r2SCAN0 run on FrSnTe₃ (P1̄) finished: calculated largest spacing between adjacent energy levels near the Fermi level = 2.245 eV, calculated HOMO-LUMO energy gap ΔEHL = 2.245 eV
rSCAN run on GaS (R3̄m) finished: calculated largest spacing between adjacent energy levels near the Fermi level = 1.970 eV, calculated HOMO-LUMO energy gap ΔEHL = 1.970 eV; vs measured: GaS (3-layer polytype, R-3m): band gap 2.55 eV (film, room-temperature photoluminescence)
DFT-HSE06 run on Sr₆S₅Se (C2/m), Ba_Sr defect (site 1 of 2), substitution level 1/24 finished: calculated largest spacing between adjacent energy levels near the Fermi level = 3.390 eV, calculated HOMO-LUMO energy gap ΔEHL = 3.390 eV
optB88-vdW run on ferroelectric LiTaO₃ finished: calculated largest spacing between adjacent energy levels near the Fermi level = 3.774 eV, calculated HOMO-LUMO energy gap ΔEHL = 3.774 eV; vs measured: band gap 4.8 eV
DFT-HSE06 run on ZnN₆ (C2) finished: calculated largest spacing between adjacent energy levels near the Fermi level = 5.009 eV, calculated HOMO-LUMO energy gap ΔEHL = 5.009 eV
DFT-HSE06 run on InTaO₄ (Pnc2), Ta_In× defect, calculated in a cell of 24 atoms (remark: doubtful: the moment doesn't fit the electron count, so bands are partly filled on this k-mesh) finished: calculated largest spacing between adjacent energy levels near the Fermi level = 4.168 eV, calculated HOMO-LUMO energy gap ΔEHL = 0.000 eV, net μ_spin per cell = 1.5 Bohr magnetons, highest spin magnetic moment among all atomic sites = 0.471 Bohr magnetons
HSE12s run on In₄Al₃As₄Sb₃ (Imm2) finished: calculated largest spacing between adjacent energy levels near the Fermi level = 0.772 eV, calculated HOMO-LUMO energy gap ΔEHL = 0.772 eV
DFT-HSE06 run on CdZn3SnO6 (R3m), neutral O vacancy (next to 4 Zn), 33-atom cell finished: calculated largest spacing between adjacent energy levels near the Fermi level = 0.947 eV, calculated HOMO-LUMO energy gap ΔEHL = 0.052 eV
r2SCAN-L run on BaAgSb (P6̄m2) finished: calculated largest spacing between adjacent energy levels near the Fermi level = 0.275 eV, calculated HOMO-LUMO energy gap ΔEHL = 0.275 eV
MGGAC run on SrBi₂HfO₆ (R3), Sb_Bi defect (site 2 of 2), substitution level 1/6 finished: calculated largest spacing between adjacent energy levels near the Fermi level = 3.403 eV, calculated HOMO-LUMO energy gap ΔEHL = 3.403 eV
WC run on ramsdellite TiO₂, W_Ti defect, substitution level 1/8 (remark: doubtful: the moment doesn't fit the electron count, so bands are partly filled on this k-mesh) finished: calculated largest spacing between adjacent energy levels near the Fermi level = 2.370 eV, calculated HOMO-LUMO energy gap ΔEHL = 0.000 eV; vs measured: undoped TiO2 (phase not stated): band gap 3.2 eV (bulk)
DFT-HSE06 run on Ba₂LaRuO₆ (P1̄) (remark: not the ground state) finished: calculated largest spacing between adjacent energy levels near the Fermi level = 2.232 eV, calculated HOMO-LUMO energy gap ΔEHL = 2.232 eV, highest spin magnetic moment among all atomic sites = 2.200 Bohr magnetons; vs measured: ordered moment 1.96 μB (powder, for Ru, neutron diffraction)
DFT-PBEsol run on Zn6SSe2Te3 (Cm) finished: calculated largest spacing between adjacent energy levels near the Fermi level = 0.420 eV, calculated HOMO-LUMO energy gap ΔEHL = 0.420 eV
HISS run on cubic double perovskite Sr₂AlTaO₆ finished: calculated largest spacing between adjacent energy levels near the Fermi level = 6.116 eV, calculated HOMO-LUMO energy gap ΔEHL = 6.116 eV
r2SCAN+D3(BJ) run on δ-GaSe (P6₃mc), Al_Se defect (site 3 of 4), substitution level 1/24 (remark: doubtful: the moment doesn't fit the electron count, so bands are partly filled on this k-mesh) finished: calculated largest spacing between adjacent energy levels near the Fermi level = 0.556 eV, calculated HOMO-LUMO energy gap ΔEHL = 0.000 eV; vs measured: GaSe (P63mc): band gap 3.5 eV (film, 1 layer, 77 K, scanning tunnelling spectroscopy)
DD-RSH-CAM run on Na₂PbMnCl₆ (R3), v_Na× defect (site 1 of 2), calculated in a cell of 30 atoms finished: calculated largest spacing between adjacent energy levels near the Fermi level = 3.293 eV, calculated HOMO-LUMO energy gap ΔEHL = 2.408 eV, net μ_spin per cell = 14 Bohr magnetons, highest spin magnetic moment among all atomic sites = 4.690 Bohr magnetons
HISS run on stannite-type Cu₂ZnSnSe₄, Mo_Sn defect, substitution level 1/5 finished: calculated largest spacing between adjacent energy levels near the Fermi level = 1.401 eV, calculated HOMO-LUMO energy gap ΔEHL = 1.401 eV, net μ_spin per cell = 2 Bohr magnetons, highest spin magnetic moment among all atomic sites = 1.636 Bohr magnetons; vs measured: undoped Cu2ZnSnSe4 (tetragonal (kesterite or stannite), I-4): band gap 0.95 eV (300 K, spectroscopic ellipsometry)
PBEsol+D3(BJ) run on AgBGeO₄ (I4̄) finished: calculated largest spacing between adjacent energy levels near the Fermi level = 1.683 eV, calculated HOMO-LUMO energy gap ΔEHL = 1.683 eV
DFT-HSE06 run on ordered Ge₀.₅Si₀.₅O₂ (Pmmm), v_O× defect (next to 3 Si), calculated in a cell of 48 atoms finished: calculated largest spacing between adjacent energy levels near the Fermi level = 3.251 eV, calculated HOMO-LUMO energy gap ΔEHL = 3.251 eV
DFT-PBEsol run on ScNiF₅ (C2/c), Fᵢ× defect, calculated in a cell of 28 atoms (remark: not the ground state) finished: calculated largest spacing between adjacent energy levels near the Fermi level = 0.999 eV, calculated HOMO-LUMO energy gap ΔEHL = 0.000 eV
HSE06+D3(BJ) run on InGa3Se4 (Pmm2), Sb substituting for Se (site 2 of 4), 1 in 16 (remark: doubtful) finished: calculated largest spacing between adjacent energy levels near the Fermi level = 0.983 eV, net μ_spin per cell = 0.000 Bohr magnetons, highest spin magnetic moment among all atomic sites = 0.000 Bohr magnetons
DFT-HSE06 run on Ba₂GeAs₂ (P2₁/c), Si_As defect (site 2 of 2), substitution level 1/16 (remark: doubtful: a hybrid seldom loses a moment, so this one has probably kept a false state from its start) finished: calculated largest spacing between adjacent energy levels near the Fermi level = 0.618 eV, calculated HOMO-LUMO energy gap ΔEHL = 0.000 eV, net μ_spin per cell = 0.000 Bohr magnetons, highest spin magnetic moment among all atomic sites = 0.000 Bohr magnetons
HISS run on ordered HgS₀.₇₅Se₀.₂₅ (P3m1) finished: calculated largest spacing between adjacent energy levels near the Fermi level = 0.552 eV, calculated HOMO-LUMO energy gap ΔEHL = 0.552 eV
DFT-HSE06 run on In2GaAl3Sb6 (P1) finished: calculated largest spacing between adjacent energy levels near the Fermi level = 1.212 eV, calculated HOMO-LUMO energy gap ΔEHL = 1.212 eV
DFT-HSE06 run on BiTaO₄ (P1̄), Ni_Bi defect (site 2 of 2), x_Ni = 12.5% finished: calculated largest spacing between adjacent energy levels near the Fermi level = 2.372 eV, calculated HOMO-LUMO energy gap ΔEHL = 2.372 eV, net μ_spin per cell = 1 Bohr magnetons, highest spin magnetic moment among all atomic sites = 0.883 Bohr magnetons; vs measured: undoped BiTaO4 (P-1): band gap 3.06 eV (powder, UV-vis diffuse reflectance)
r2SCAN+D3(BJ) run on wurtzite GaAs (P63mc), Ru substituting for Ga, 1 in 24 finished: calculated largest spacing between adjacent energy levels near the Fermi level = 0.787 eV, calculated HOMO-LUMO energy gap ΔEHL = 0.000 eV; vs measured: undoped GaAs (sphalerite, F-43m): band gap 1.42 eV (298 K)
DFT-PBEsol run on ordered Sc₀.₆₂₅In₀.₃₇₅N (Fmm2) finished: calculated largest spacing between adjacent energy levels near the Fermi level = 1.382 eV, calculated HOMO-LUMO energy gap ΔEHL = 1.382 eV
rVV10 run on NiN₂S₂ (C2/m), P_S defect, x_P = 12.5% finished: calculated largest spacing between adjacent energy levels near the Fermi level = 0.356 eV, calculated HOMO-LUMO energy gap ΔEHL = 0.000 eV
DFT-HSE06 run on BiVO₄ (C2), Sb_Bi defect, substitution level 1/4 finished: calculated largest spacing between adjacent energy levels near the Fermi level = 3.828 eV, calculated HOMO-LUMO energy gap ΔEHL = 3.828 eV
BEEF-vdW run on Cd₄Zn₂S₅Se (P3m1), v_Cd× defect (site 2 of 4), calculated in a cell of 36 atoms (remark: doubtful: the cells may be in different spin or electronic states, so their differences needn't come from the stated change) finished: calculated largest spacing between adjacent energy levels near the Fermi level = 0.894 eV
DFT-r2SCAN run on ordered Sn₀.₁₂₅Ge₀.₁₂₅Si₀.₇₅ (Pmm2) finished: calculated largest spacing between adjacent energy levels near the Fermi level = 0.429 eV, calculated HOMO-LUMO energy gap ΔEHL = 0.429 eV
HSEsol run on Ge₆S₃SeTe₂ (Pm), v_S× defect (site 3 of 3), calculated in a cell of 24 atoms finished: calculated largest spacing between adjacent energy levels near the Fermi level = 0.438 eV, calculated HOMO-LUMO energy gap ΔEHL = 0.438 eV